Simulation summary

ScPdGa (space group P-62m), (10-10) surface, 12.6 Å film by r2SCAN meta-GGA -> γ_surf 1.7 J/m^2
Ag₇Cu₂ (space group P3̄m1), Pb atom occupying an Ag lattice site (Pb_Ag) (site 2 of 4), 1 in 28 by PET-MAD-S 1.6 (machine-learned potential) -> energy of substitution 0.6 eV
Hf5Fe4Zn (space group P4/mmm), (110) surface, 8.8 Å film by HSE06 hybrid DFT -> WF 4.4 eV
TiCrIr6 (space group P-6m2), neutral Cr-on-Ir antisite (site 1 of 2), 24-atom cell, from the pure elements by PET-OMat-S (machine-learned potential) -> E_f 0.5 eV
ordered Zn₀.₅Hg₀.₅GePAs (space group P1) by MACE-MPA-0 (machine-learned potential) -> formation enthalpy -0.1 eV atom⁻¹
α-TiCr₂, Lu atom occupying a Ti lattice site (Lu_Ti), 1 in 8 by HSE06 hybrid DFT -> energy of substitution 2.2 eV
Mg₂CdO₃ (0 1 0) surface (space group Cc), 10.1 Å film by r²SCAN+D3(BJ)-ATM -> γ_surf 1.4 J/m^2
Y₂O₃ (space group R3̄c) by HSEsol -> average volume per atom 14 Å³ per atom; vs measured: Y2O3 (Ia-3): volume 14.81 Å³/atom (diffraction)
MgRuGa, (100) thin film, about 10 Å thick (on the ordered crystal's own axes), with In for the outermost Ga by HISS -> N(E) within ~0.2 eV of E_F 0.379 states/eV per atom
Ba₃CaRu₂O₉ (space group P3̄m1), Fe atom occupying a Ru lattice site (Fe_Ru), 16.7% Fe by PBEsol+DMFT -> maximum long-time d-shell magnetic moment in the paramagnetic phase 2.970 μ_B, maximum equal-time d-shell moment 3.216 μ_B
Sr₂Ir₃CuGa₄ (space group P4̄m2), Ca atom occupying a Sr lattice site (Ca_Sr), 10% Ca by GGA-PBEsol -> N(E) within ~0.4 eV of E_F 0.452 states/eV per atom
Y₂Pt₃CuGe₄ (space group C222), Ni atom occupying a Pt lattice site (Ni_Pt) (4-fold site), 1 in 9 by DFT-LDA (remark: doubtful: it includes the strain energy of another functional's geometry) -> energy of substitution 0.5 eV
ordered LaZn₂In₀.₅Ga₁.₅ (space group P4̄m2) by r2SCAN meta-GGA -> lattice parameter a 4.346 Å, c 10.72 Å
ScRh₆Ga₅ (space group C2/m), neutral Sc on the Rh site (Sc_Rh) (next to 7 Ga, 6 Rh and 1 Sc), 36-atom cell, from the pure elements by HSE06 hybrid DFT (remark: doubtful: it includes the strain energy of another functional's geometry) -> E_f 1.7 eV
Ca₂LaSbO₆ (0 0 1) surface (space group P2₁/c), 16.5 Å film by HSE06 hybrid DFT (remark: doubtful: the cells may differ in a second way, such as a distortion that only some of them made, so their differences needn't come from the stated change) -> computed minimum direct band gap 4.401 eV
HfS₃ (space group P2₁/m), Nb atom occupying a Hf lattice site (Nb_Hf), 1 in 12 by r²SCAN+D3(BJ) (remark: doubtful) -> energy of substitution 2.1 eV